First-principles data

* SrZnAs2O7 (space group P21/c): r²SCAN strongest infrared line 780 cm-1, strongest infrared line's intensity 544 km/mol, total infrared intensity 5587 km/mol, highest polar longitudinal frequency 929 cm-1
* chalcopyrite InGaSb2, holes in the valence band: HSE06+SOC Seebeck coefficient at 900 K (doping 1e+18 per cm³) 22 μV/K, Seebeck coefficient at 900 K (doping 1e+19 per cm³) 335 μV/K, Seebeck coefficient at 900 K (doping 1e+20 per cm³) 174 μV/K
* Ba3 Hf2 O7 (space group No. 139), electron transport: HSE06+SOC Seebeck coefficient at 600 K (doping 1e+18 per cm³) -630 μV/K, Seebeck coefficient at 600 K (doping 1e+19 per cm³) -433 μV/K, Seebeck coefficient at 600 K (doping 1e+20 per cm³) -250 μV/K, Seebeck coefficient at 600 K (doping 1e+21 per cm³) -98 μV/K
* InNbS2 (space group P-6m2): r²SCAN superconducting temperature at other mu star (0.10) 3.3 K, superconducting temperature at other mu star (0.16) 1.6 K
* monoclinic CuMnO2: r2SCAN+U rms displacement along one axis at 298 K (Cu) 0.113 Å, rms displacement along one axis at 298 K (Mn) 0.072 Å, rms displacement along one axis at 298 K (O) 0.080 Å
* Ba1 Mo2 O8 Rb2 (space group No. 166), electron transport: HSE06+SOC highest power factor over relaxation time (300 K) 12 ×10¹⁰ W/(m K² s), highest power factor over relaxation time (600 K) 16 ×10¹⁰ W/(m K² s), highest power factor over relaxation time (900 K) 16 ×10¹⁰ W/(m K² s)
* Hg1 In4 P4 S1 (space group No. 160): r2SCAN and r2SCAN+rVV10 (remark: signs depend on the cell's orientation) Pockels coefficient (r22) 4.55 pm/V, Pockels coefficient (r51) 4.31 pm/V, Pockels coefficient (r13) 2.74 pm/V, Pockels coefficient (r33) -2.34 pm/V
* copper(I) oxide (space group No. 224): HSE06 electronic permittivity 6.40, refractive index 2.53, birefringence 0.000, reflectance below the gap 0.188, electronic polarisability 5.87 Å³ per formula unit [lab value: electronic permittivity = 6.46, refractive index = 2.94 (at 632.8 nm)]
* Bi1 O6 Sc1 Te1 (space group No. 163), electron transport: r2SCAN+SOC Seebeck coefficient at 300 K (doping 1e+18 per cm³) -418 μV/K, Seebeck coefficient at 300 K (doping 1e+19 per cm³) -228 μV/K, Seebeck coefficient at 300 K (doping 1e+20 per cm³) -95 μV/K, Seebeck coefficient at 300 K (doping 1e+21 per cm³) -66 μV/K
* Ba3CaIr2O9 (space group C2/c): r²SCAN mean phonon frequency (Ba) 82 cm-1, mean phonon frequency (Ca) 270 cm-1, mean phonon frequency (Ir) 201 cm-1, mean phonon frequency (O) 382 cm-1
* O7 P2 Rb2 Sr1 (space group No. 15), electron transport: HSE06+SOC Seebeck coefficient at 900 K (doping 1e+18 per cm³) -542 μV/K, Seebeck coefficient at 900 K (doping 1e+19 per cm³) -345 μV/K, Seebeck coefficient at 900 K (doping 1e+20 per cm³) -159 μV/K
* As1 Na1 Sr1 (space group No. 189): r2SCAN+rVV10 percent change of axes for 1 percent of volume (a) 0.36, percent change of axes for 1 percent of volume (c) 0.28